1. CrVO4-type InVO₄: HSE enthalpy of formation -2.13 eV per atom
2. Ti₃Si [P4₂/n, tetragonal], no spin: r²SCAN enthalpy of formation -0.52 eV per atom
3. Tm₇Ta₈MnC₁₆ [P1̄, triclinic], no spin: r²SCAN enthalpy of formation -0.59 eV per atom
4. Cs₆OBr₄ [R3̄c, rhombohedral]: r²SCAN enthalpy of formation -1.80 eV per atom
5. Zr2Ti3Os [R-3m]: r²SCAN enthalpy of formation -0.30 eV per atom
6. Ca2Pd2In [C2/c]: r2SCAN+rVV10 enthalpy of formation -0.75 eV per atom
7. Ga₃Ru(NO₂)₄(NO₃)₁₆ [C2, monoclinic]: r2SCAN+rVV10 enthalpy of formation -0.42 eV per atom
8. winstanleyite (TiTe₃O₈), no spin: HSE enthalpy of formation -1.52 eV per atom
9. Mo₇CS₁₆ [Cm, monoclinic]: r2SCAN+D4 enthalpy of formation -0.67 eV per atom
10. BaAgP [P63/mmc]: HSE enthalpy of formation -0.85 eV per atom
11. Pr₂SiP [Cmcm, orthorhombic]: r²SCAN enthalpy of formation -1.28 eV per atom
12. MgBe₄Te₅ [P3m1, trigonal]: r2SCAN+rVV10 enthalpy of formation -0.52 eV per atom
13. BiIn₃S₆ [P2₁/m, monoclinic]: r2SCAN+rVV10 enthalpy of formation -0.67 eV per atom
14. Ru₁₅PtB₂₄ [P3m1, trigonal]: r²SCAN enthalpy of formation -0.32 eV per atom
15. Mn₂TeO₆ [P4₂/mnm, tetragonal]: HSE enthalpy of formation -1.48 eV per atom
16. W₂AlSi₃ [P4mm, tetragonal]: r²SCAN enthalpy of formation -0.27 eV per atom
17. Sc₃SbSe₂ [C2/c, monoclinic]: r²SCAN enthalpy of formation -1.57 eV per atom
18. MgHgCd2Se4 [I-42m]: HSE enthalpy of formation -0.81 eV per atom
19. LiNbWO₆ [R3, rhombohedral]: r²SCAN enthalpy of formation -2.57 eV per atom
20. HfW₂O₈ [C2/c, monoclinic]: HSE enthalpy of formation -2.50 eV per atom
21. LaNi₅Si₂ [Immm, orthorhombic]: r²SCAN enthalpy of formation -0.53 eV per atom
22. CaGeO3 perovskite [Pnma]: r²SCAN enthalpy of formation -2.47 eV per atom; vs experimental value: CaGeO3 (P-1): formation enthalpy = -1280 kJ/mol (298 K, thermochemical tables)
23. ordered Mg₀.₅Cd₀.₅Te [P4̄m2, tetragonal]: r2SCAN+rVV10 enthalpy of formation -0.77 eV per atom
24. Sc₈N₅ [R3̄m, rhombohedral]: r2SCAN+rVV10 enthalpy of formation -1.72 eV per atom
25. B2 ScCu: r2SCAN+rVV10 enthalpy of formation -0.26 eV per atom
26. Sc₃Ir₂Ge₃ [Cmcm, orthorhombic]: r²SCAN enthalpy of formation -0.96 eV per atom
27. HoGa [Cmcm, orthorhombic]: r²SCAN enthalpy of formation -0.75 eV per atom
28. Sc₅Rh₄Si₁₀ [P4/mbm, tetragonal]: r²SCAN enthalpy of formation -0.86 eV per atom
29. BN [Fmm2]: r2SCAN+D4 enthalpy of formation -1.40 eV per atom; vs experimental value: BN (hexagonal, P63/mmc): formation enthalpy = -60.2 kcal/mol (298 K, fluorine combustion calorimetry)
30. V15RuP64 [C2]: r²SCAN enthalpy of formation -0.45 eV per atom
31. SrMoN₂ [P6₃/mmc, hexagonal]: r²SCAN enthalpy of formation -0.78 eV per atom
32. La₆BiS₄ [Cmcm, orthorhombic], no spin: r2SCAN+rVV10 enthalpy of formation -1.99 eV per atom